First-principles data

With PET-OMat-S (machine-learned potential), we obtain for SnPb5S3TeSe2 (Cm) an atomic volume of 29.3 Å³ per atom.

With HSE06, we obtain for the (10-10) surface of LiTl2TiCl6 (P-3m1) (11.9 Å film) a theoretical energy gap of 2.68 eV.

Calculations on Hf3ZrC2Sn2 (P3m1, no. 156) with r2SCAN yield an electronic density of states near the Fermi level (within about 0.4 eV) of 0.346 states/eV per atom.

Experiment gives MgTe (P63mc) a band gap of 3.49 eV (β, wurtzite, direct). With r2SCAN50, we obtain for wurtzite magnesium telluride (P6_3mc, no. 186) a theoretical widest gap in the density of states around EF of 5.697 eV and a theoretical energy separation between the highest filled and lowest empty states of 5.697 eV.

With r2SCAN, we obtain for the (110) surface plane of Hf2TiNi (P4/mmm, no. 123) (11.0 Å film) a ⟨dNN⟩ of 2.679 angstrom, a slab thickness between the outermost nuclei of 8.867 angstrom and a smallest interatomic separation of 2.557 angstrom.

With LDA, we obtain for Mo replacing Hf (3-fold site) in Hf4SeS (P-6m2, no. 187) (1 in 16) an electronic density of states near the Fermi level (within about 0.4 eV) of 0.598 states/eV per atom.

With HSE06+D3(BJ), we obtain for a nanosheet of Hf3Ti2S2Se8 (C2/m, no. 12) (2 layers) a theoretical minimum direct energy gap of 0.753 eV.

Calculations on the (110) surface plane of RuNi4Al5 (P4/mmm, no. 123) (8.3 Å film) with PBEsol yield an electronic density of states near the Fermi level (within about 0.2 eV) of 0.579 states/eV per atom.

Calculations on Ge replacing Ti in L12 TiRh3 (1 in 8) with MACE-MPA-0 (machine-learned potential) yield an energy of substitution of 1.36 eV.

Calculations on the neutral H interstitial in Hf4PdCu (P4/mmm, no. 123) (54-atom cell, from the pure elements) with r2SCAN+SOC (remark: doubtful: it includes the strain energy of another functional's geometry) yield an energy of formation of -0.75 eV.

Calculations on Rh replacing Nb in L10 NbIr (12.5% Rh) with HSE06 yield an electronic density of states near the Fermi level (within about 0.4 eV) of 0.555 states/eV per atom.

With PBEsol, we obtain for ScMnRuSi2 (I-4m2, no. 119) an electronic density of states near the Fermi level (within about 0.4 eV) of 0.531 states/eV per atom, a DOS spin polarization near EF of -10.86 %, a Voigt–Reuss–Hill shear modulus of 71.06 GPa, a VRH-averaged elastic modulus E of 186.1 GPa, a C11 of 231.1 GPa and a C12 of 127.2 GPa.

Experiment gives TaIr (Pmma) a volume of 15.47 Å³/atom (diffraction). With MACE-MPA-0 (machine-learned potential), we obtain for TaIr (Pmma, no. 51) an atomic volume of 16.1 Å³ per atom.

With r2SCAN+rVV10, we obtain for Fe substituting for V in V2GaC (P63/mmc) (1 in 16) (remark: doubtful) a cell spin magnetic moment of 2.215 Bohr magnetons.

Calculations on Pd8SbP2 (C2/m, no. 12) with PET-OMAD-S (machine-learned potential) yield a lowest optical-branch frequency at the BZ center (negative for an imaginary mode) of 38.59 cm^-1.

With r2SCAN, we obtain for OsInO4 (P2_1/c, no. 14) an atomic volume of 12.0 Å³ per atom.

Calculations on Hg replacing Au in CsAuNH3 (C2/c, no. 15) (1 in 8) with HSE06 (remark: doubtful) yield a theoretical widest gap in the density of states around EF of 0.529 eV, a cell spin magnetic moment of 0.499 Bohr magnetons and a highest spin magnetic moment among all atomic sites of 0.029 Bohr magnetons.

With PBEsol, we obtain for N replacing O in Li2CuO2 (dilithium cuprate) (C2/m, no. 12) (1 in 12) (remark: doubtful: the moment doesn't fit the electron count, so bands are partly filled on this k-mesh) an electronic density of states near the Fermi level (within about 0.4 eV) of 0.222 states/eV per atom, a DOS spin polarization near EF of -19.15 %, a cell spin magnetic moment of 3.101 Bohr magnetons and a highest spin magnetic moment among all atomic sites of 0.557 Bohr magnetons.

Calculations on the (100) surface plane of GdMn2Si2 (I4/mmm, no. 139) (3.9 Å film) with HSE03 yield a net magnetic moment μ of 3.10 μB per atom.

Calculations on the neutral O interstitial in Ti7CuAl6 (P2/m, no. 10) (28-atom cell, from the pure elements) with SevenNet-l3i5 (machine-learned potential) yield an energy of formation of -4.71 eV.

Calculations on Ba2InO3Cl (P4/nmm, no. 129) with r2SCAN yield a cell length a of 4.238 angstrom, a lattice parameter c of 15.07 angstrom, a calculated density of 5.804 g/cm^3, a ⟨dNN⟩ of 2.421 angstrom and a smallest interatomic separation of 2.090 angstrom.

Calculations on a neutral Sn vacancy (site 2 of 6) in Si7GeSn6 (Imm2, no. 44) (28-atom cell, from the pure elements) with PET-OMAD-S (machine-learned potential) yield an energy of formation of 1.67 eV.

With r2SCAN, we obtain for La3Pd (Cmcm, no. 63) a cell length a of 3.960 angstrom, a unit cell dimension b of 12.42 angstrom and a lattice parameter c of 10.24 angstrom.

Calculations on a nanosheet of CrGe2F6 (P-1, no. 2) (1 layer) with HSE06 yield a net magnetic moment μ of 0.44 μB per atom.